Calculated properties

1. ordered Ge0.5Si0.5O2 (Cmmm, orthorhombic): PBEsol+U mean atomic volume 8.8 Å³/atom
2. Si4Ge3Sn (Pm), +0.75% biaxial strain in the (100) plane: DFT (PBE) mean atomic volume 23.5 Å³/atom
3. NaBaZrBiO6 (F-43m), -0.5% biaxial strain in the (001) plane: PET-OMat-S (machine-learned potential) mean atomic volume 14.9 Å³/atom
4. TiTaAl2 (C2/m, monoclinic): DFT-LDA mean atomic volume 15.6 Å³/atom
5. GeSi2N4 (Cc, monoclinic): PET-OMat-S (machine-learned potential) mean atomic volume 10.4 Å³/atom
6. SrRu2SnO6 (P4/mmm), at 8 GPa: PET-OMat-S (machine-learned potential) mean atomic volume 11.9 Å³/atom
7. ZrNbN2 (P-6m2), -0.5% biaxial strain in the (0001) plane: MACE-MPA-0 (machine-learned potential) mean atomic volume 11.3 Å³/atom
8. fluorite-type TiH2: r2SCAN meta-GGA mean atomic volume 7.1 Å³/atom [measured: volume = 7.42 Å³/atom (diffraction)]
9. Au3Cu2Ag3 (P-4m2, tetragonal), -1.5% biaxial strain in the (001) plane: MACE-MPA-0 (machine-learned potential) mean atomic volume 16.5 Å³/atom
10. cubic LaAlO3 (Pm-3m, cubic), -1.6% uniaxial strain along [111]: SCAN mean atomic volume 10.8 Å³/atom [measured: unstrained LaAlO3 (Pm-3m): volume = 11.08 Å³/atom (diffraction)]
11. SnZnO2 (R-3m), at 12 GPa: DFT-LDA mean atomic volume 11.4 Å³/atom
12. 2H-WSe2 (P63/mmc, hexagonal), +2.4% biaxial strain in the (0001) plane: PET-OMat-S+D3(BJ) (machine-learned potential) mean atomic volume 20.7 Å³/atom [measured: unstrained WSe2 (P63/mmc): volume = 20.26 Å³/atom (diffraction)]
13. TiTa2NbCo8 (R3m): MACE-MPA-0 (machine-learned potential) mean atomic volume 12.7 Å³/atom
14. VPtSi (F-43m): MACE-MPA-0 (machine-learned potential) mean atomic volume 16.1 Å³/atom
15. Na3AsS3 (R3c, rhombohedral): SevenNet-0 (machine-learned potential) mean atomic volume 23.3 Å³/atom [measured: Na3AsS3 (P213): volume = 22.45 Å³/atom (diffraction)]
16. FePt3 (P4/mmm): SevenNet-l3i5 (machine-learned potential) mean atomic volume 14.8 Å³/atom [measured: FePt3 (Pm-3m): volume = 14.42 Å³/atom (diffraction)]
17. InAlO3 (P63/mmc, hexagonal), at 6 GPa: PET-OMat-S+D3(BJ) (machine-learned potential) mean atomic volume 10.7 Å³/atom
18. Pb3HfTi2O9 (Cmm2, orthorhombic): SevenNet-0 (machine-learned potential) mean atomic volume 13.8 Å³/atom
19. Li2EuTa2O7 (I4/mmm, tetragonal): PBE+U mean atomic volume 12.2 Å³/atom
20. Ca6P3Br2Cl (P31m, trigonal): r2SCAN meta-GGA mean atomic volume 29.8 Å³/atom
21. Na4AlVO6 (F222, orthorhombic): DFT (PBE) mean atomic volume 10.6 Å³/atom
22. KLaSn2O6 (P4/mmm, tetragonal), +1% biaxial strain in the (110) plane: BLYP+D3(BJ) mean atomic volume 14.2 Å³/atom
23. Cu5NiSn2 (Pmm2, orthorhombic), -1.2% uniaxial strain along [001]: r2SCAN meta-GGA mean atomic volume 13.7 Å³/atom
24. Tl2MnGe2O6 (Fdd2): PBE+U mean atomic volume 17.9 Å³/atom
25. Cd2Mn2PAs (P4mm): DFT (PBE) mean atomic volume 17.8 Å³/atom
26. NbMo (Pm-3m, cubic): MS2 mean atomic volume 16.5 Å³/atom
27. tetragonal BaC2: DFT (PBEsol) mean atomic volume 22.3 Å³/atom
28. Fe (I4/mmm, tetragonal): r2SCAN meta-GGA mean atomic volume 11.4 Å³/atom [measured: Fe (Im-3m): volume = 11.84 Å³/atom (diffraction)]
29. Cu2GeO2 (C2/c, monoclinic): MACE-MPA-0 (machine-learned potential) mean atomic volume 13.3 Å³/atom
30. Sn3Pb3C4Ge2 (P3m1, trigonal): rev-vdW-DF2 mean atomic volume 21.8 Å³/atom
31. ordered GaSe0.75S0.25 (Pm, monoclinic): DFT-LDA mean atomic volume 22.7 Å³/atom
32. 4H-SiC: Vashishta (force field) mean atomic volume 10.3 Å³/atom [measured: SiC (51-layer polytype, R3m): volume = 10.34 Å³/atom (diffraction)]